| formula | symmetry | measured | method | remark | maximum zone-center phonon frequency (no LO-TO splitting) [cm-1] |
|---|---|---|---|---|---|
| ZrVSb | I4/mmm | - | PET-OMAD-S (machine-learned potential) | without LO-TO splitting | 276 |
| La2PdGa10 | I4/mmm | - | PET-OMat-S (machine-learned potential) | without LO-TO splitting | 234 |
| ZrWCoSi2 | I-4m2 | - | SevenNet-0 (machine-learned potential) | without LO-TO splitting | 485 |
| SrZn2P2 | I4/mmm | SrZn2P2 (P-3m1): highest zone-centre phonon 313 cm⁻¹ (film, Raman) | SevenNet-0 (machine-learned potential) | without LO-TO splitting | 294 |
| WFe5Al4 | P4/mmm | - | PET-OMat-S (machine-learned potential) | without LO-TO splitting | 345 |
| KSnFBr2 | P21/m | - | rVV10 | without LO-TO splitting | 399 |
| YRhPO | P4/nmm | - | DFT (PBEsol) | without LO-TO splitting | 505 |
| Fe4Ir | I4/m | - | DFT (PBEsol) | without LO-TO splitting | 298 |
| PdAuCuSn2 | P3m1 | - | MACE-MPA-0 (machine-learned potential) | without LO-TO splitting | 177 |
| Rh8Sn | I4/mmm | - | PET-OMat-S (machine-learned potential) | without LO-TO splitting | 205 |
| MgLaYAg | P4mm | - | SevenNet-0 (machine-learned potential) | without LO-TO splitting | 154 |
| Cs2InBiI6 | R-3 | - | PET-OMat-S (machine-learned potential) | without LO-TO splitting | 107 |